With r2SCAN+rVV10, we obtain for LiBTe$_2$ [I$\bar{4}$2d] a volume of 23 Å³ per atom.

With DFT-r2SCAN, we obtain for Ir$_7$NiSi$_8$ [Pm] a volume of 14 Å³ per atom.

Calculations on AuSi$_2$ [Pbca] with rev-vdW-DF2 yield a volume of 18 Å³ per atom.

Calculations on ZnBPO [R3m] with DFT-r2SCAN yield a volume of 12 Å³ per atom.

With r2SCAN+U, we obtain for CuRb$_3$O$_2$ [P4$_1$2$_1$2] a volume of 23 Å³ per atom. Experimentally, CuRb3O2 (P21/c) has a volume of 23.79 Å³/atom (diffraction).

Calculations on GaCa$_2$SiAs [P6$_3$/mmc] with DFT-HSE06 yield a volume of 25 Å³ per atom.

Calculations on NbTi$_2$CoS$_6$ [R$\bar{3}$] with DFT-r2SCAN yield a volume of 17 Å³ per atom.

Calculations on yttrium oxytelluride [I4/mmm] with r2SCANh yield a volume of 19 Å³ per atom.